Computed values

formula	space group	case	functional	remark	result	experimental value
MgCu2SiS3Te	Cm, monoclinic	-	HSE06 hybrid DFT	-	formation enthalpy -0.71 eV atom⁻¹	-
Au2AgTeSe3I	Cm, monoclinic	ε_[001] = +1.5%, uniaxial	r2SCAN meta-GGA	-	volume per atom 29.4 Å³/atom	-
C40 NbSi2	-	-	r2SCAN meta-GGA	-	minimum optical phonon frequency ω_min at the Γ point (imaginary modes negative) 147.0 1/cm	-
TlNaSe2	R-3m, rhombohedral	-	PET-OMat-S (machine-learned potential)	-	minimum optical phonon frequency ω_min at the Γ point (imaginary modes negative) 46.68 1/cm	-
GeSi2	I-4m2, tetragonal	ε_[001] = -2.4%, uniaxial	PET-OMAD-S (machine-learned potential)	-	energy relative to the unstrained structure 3.277 meV/atom; applied uniaxial stress (σ > 0 for tension) -2.035 GPa	-
ordered In0.75Al0.25P0.75Sb0.25	Pmm2, orthorhombic	-	r2SCAN50	-	theoretical lowest direct bandgap 3.460 eV	-
ZnGa2Ni3	P-3m1, trigonal	-	SCAN+rVV10	-	formation enthalpy -0.37 eV atom⁻¹	-
La2Ag4ZnIn3	Amm2	-	r2SCAN meta-GGA	-	volume per atom 23.7 Å³/atom	-
SrCa2NSb	P4/mmm	-	mBEEF	-	volume per atom 25.1 Å³/atom	-
ilmenite NiTiO3	R-3	+4.5% uniaxial strain along [1-100], other dimensions held	r2SCAN0	not the ground state	magnetic moment 0.40 μB per atom	unstrained NiTiO3 (R-3): saturation moment per atom = 0.446 μB (in a saturating field, 1.5 K, pulsed-field magnetisation)
BiNaK2	P6_3/mmc, hexagonal	under biaxial strain of -2% in the (0001) plane	MACE-MPA-0 (machine-learned potential)	without LO-TO splitting	highest phonon wavenumber at q = 0 (without LO–TO splitting) 146 1/cm	-
ω-Nb	P6/mmm	+1.5% uniaxial strain along [1-100]	EAM (force field)	-	minimum optical phonon frequency ω_min at the Γ point (imaginary modes negative) -175.9 1/cm	-
SnInNb	Cmcm, orthorhombic	-	HSE06 hybrid DFT	-	D(E) averaged from about 0.2 eV below to about 0.2 eV above E_F 0.249 states/eV per atom	-
Mg4CsP2As	P4/mmm, tetragonal	-	DFT (PBEsol)	doubtful	static k value 13.8	-
Ag2InBS4	I-4	+2% biaxial strain in the (001) plane	r2SCAN meta-GGA	-	minimum optical phonon frequency ω_min at the Γ point (imaginary modes negative) 26.96 1/cm; mean electronic dielectric constant ε_∞ 6.786; n_∞ (orientational average) 2.605	-
InSe	C2/m, monoclinic	-	rVV10	-	volume per atom 30.2 Å³/atom	-